DFT-r2SCAN predicts that CaTcIrSi2 (space group I-4m2) has an average QTAIM charge of Ca of 1.43 e, an average QTAIM charge of Tc of -0.56 e, an average QTAIM charge of Ir of -1.76 e and an average QTAIM charge of Si of 0.44 e.
DFT-r2SCAN gives YAgIn5 (space group P4/mmm) an E_f of -0.29 eV/atom.
r2SCAN+U predicts that Li2AlCrO4 (space group P2/m) has a CBM effective mass of 3.70 m_0.
DFT-r2SCAN predicts that La6GaGe2 (space group Immm) has a minimum Ge–Ge interatomic distance of 2.49 Å, a minimum La–Ge interatomic distance of 3.07 Å and a minimum La–Ga interatomic distance of 3.22 Å.
r2SCAN+rVV10 predicts that TmBr2F (space group Immm) has a mh* along b of 1.1 m_0, a hole mass along the a-axis of 3.3 m_0 and a hole effective mass along [001] of 3.7 m_0.
DFT-r2SCAN predicts that Mg2Ir (space group I4/mmm) has a minimum Mg–Ir interatomic distance of 2.68 Å.
r2SCAN+rVV10 gives ordered Ba3PI1.5Br0.5 (space group C2/m) an electron occupation of the 4p subshell per bromine atom of 5.7 and an occupied Br 4p band center relative to the Fermi level of -6.37 eV.
r2SCAN + spin-orbit coupling gives Heusler Co2MnSb a total spin magnetisation (μ₀M_spin) of 1.31 T.
r2SCAN+U predicts that TiVO4 (space group P21/c) has an on-site magnetic moment m_V of 0.78 Bohr magnetons.
DFT-r2SCAN gives BaAgAuF6 (space group C2) an electric field gradient (EFG) Vzz at silver nuclei of -15.2 ×10²¹ V/m², an electric field gradient asymmetry η at the silver nucleus of 0.85, an electric field gradient (EFG) Vzz at barium nuclei of -5.53 ×10²¹ V/m², an electric field gradient asymmetry η at the barium nucleus of 0.60, an absolute value of the nuclear quadrupole coupling constant of barium of 31.6 MHz and a frequency of the uppermost Ba NQR line of 16.7 MHz.
DFT-r2SCAN gives CaY2 (space group Cmcm) an E_f of 0.07 eV/atom.
r2SCAN+rVV10 predicts that K3DyBi2Se6 (space group C2/m) has a cell volume per atom of 29.4 Å^3/atom.
DFT-r2SCAN gives TaFe2Rh (space group P4/mmm) an electric field gradient (EFG) Vzz at rhodium nuclei of -5.33 ×10²¹ V/m² and an electric field gradient asymmetry η at the rhodium nucleus of 0.00.
DFT-r2SCAN gives Zr5VRu4 (space group P4/mmm) a calculated E_gap of 0.00 eV.
DFT-r2SCAN gives Ti6TaIn (space group R-3m) a D(EF) of 1.00 per eV per atom.
DFT-r2SCAN gives epsilon-In2S3 a shear modulus of elasticity of 27.6 GPa, a Young's modulus E of 74.5 GPa, a Poisson's ratio of 0.35, a density ρ of 4.85 g/cm^3, a K of 82.6 GPa and a universal anisotropy of 0.23. As measured, In2S3 (I41/amd) has a bulk modulus of 63 GPa (powder, high-pressure X-ray diffraction). As measured, In2S3 (β, I41/amd) has a density of 4.61 g/cm³.
r2SCAN+rVV10 predicts that C3H10N10O2 (space group P-1) has a formation energy relative to the convex hull of 324 meV atom⁻¹, a cohesive energy of 4.10 eV/atom and a density ρ of 1.71 g/cm^3.
r2SCAN+U gives Cu2NiF8 (space group P21/c) a mh* along b of 2.0 m_0, a hole effective mass at 13° from the a axis of 9.8 m_0 and a hole effective mass mh* at 13° from the (001) normal of 44 m_0.
r2SCAN+rVV10 predicts that DySI (space group Pmmn) has an electron effective mass along a of 0.54 m_0, a me*[010] of 1.2 m_0 and a conduction-band effective mass along c of 1.9 m_0.
DFT-r2SCAN predicts that Ca2PdAu3In2 (space group P3m1) has a C11 of 125 GPa, a C12 of 76.2 GPa, a C13 of 51.0 GPa, a C33 of 105 GPa, a C44 of 29.1 GPa and a C14 of 3.6 GPa.
DFT-r2SCAN predicts that Hf2ON2 (space group P21/c) has a calculated lowest direct energy gap with spin–orbit effects of 2.58 eV.
DFT-r2SCAN gives MnCoP (space group Pnma) an interband ε2 at 3 eV of 13 and an interband ε2 at 5 eV of 7.3.
DFT-r2SCAN predicts that MnFe2Ni (space group I4/mmm) has a spectral reflectance R(λ) at 450 nm of 62 %, a spectral reflectance R(λ) at 550 nm of 58 %, a spectral reflectance R(λ) at 633 nm of 58 % and a spectral reflectance R(λ) at 650 nm of 58 %.
r2SCAN shifted to the HSE06 gap gives ordered Rb0.5K1.5TeO3 (space group P321) an E_onset (direct absorption, α = 1/μm) of 4.87 eV, a calculated E_onset − Eg of 0.23 eV, an E_onset (direct absorption, α = 10/μm) of 4.98 eV, an α_direct at λ = 589 nm of 0.00 per μm and an ideal PCE at 0.5 μm absorber thickness (direct transitions only) of 0.0 %.
DFT-r2SCAN predicts that Li4GeRuO6 (space group C2) has a cell volume per atom of 8.8 Å^3/atom.
DFT-r2SCAN predicts that Au3Zn8 (space group C2/m) has a width of the photon-energy range with hyperbolic dispersion of 0.00 eV and an absorptive part ε2 of the interband dielectric function averaged from 800 to 2500 nm of 56.
DFT-r2SCAN predicts that AuSbO4 (space group Cc) has a m*_DOS (electrons) of 0.42 m_0, a NC (300 K) of 6.9e+18 cm^-3, an energy distance from the lowest conduction band to the next of 0.38 eV, a valence-band hole effective mass of 2.2 m_0, a m*_DOS,h of 6.4 m_0 and a valence band effective density of states Nv at 300 K of 4.1e+20 cm^-3.
DFT-r2SCAN gives Rb3LaPm2O6 (space group C2/m) an electron effective mass in a direction tilted 13 degrees from the perpendicular to the ab plane of 0.63 m_0, a me*[010] of 0.65 m_0 and an electron effective mass at 13° from the a axis of 0.66 m_0.
r2SCAN shifted to the HSE06 gap gives hexagonal GaP a calculated E_onset − Eg of 0.73 eV, an E_onset (direct absorption, α = 10/μm) of 3.51 eV, an α_direct at λ = 589 nm of 0.00 per μm and an ideal PCE at 0.5 μm absorber thickness (direct transitions only) of 4.5 %.
r2SCAN+rVV10 predicts that La2Co (space group C2/m) (remark: elastically unstable) has a C11 of 41.3 GPa, a C12 of 24.5 GPa, a C13 of 16.9 GPa, a C22 of 90.6 GPa, a C23 of 21.4 GPa and a C33 of 70.2 GPa.
DFT-HSE06 gives SrCuSb (space group P-6m2) a calculated E_gap of 0.00 eV.
DFT-r2SCAN predicts that Y2AgIn3 (space group Fmmm) has a Js of 0.033 T and a spin polarization at the Fermi level of -2 %.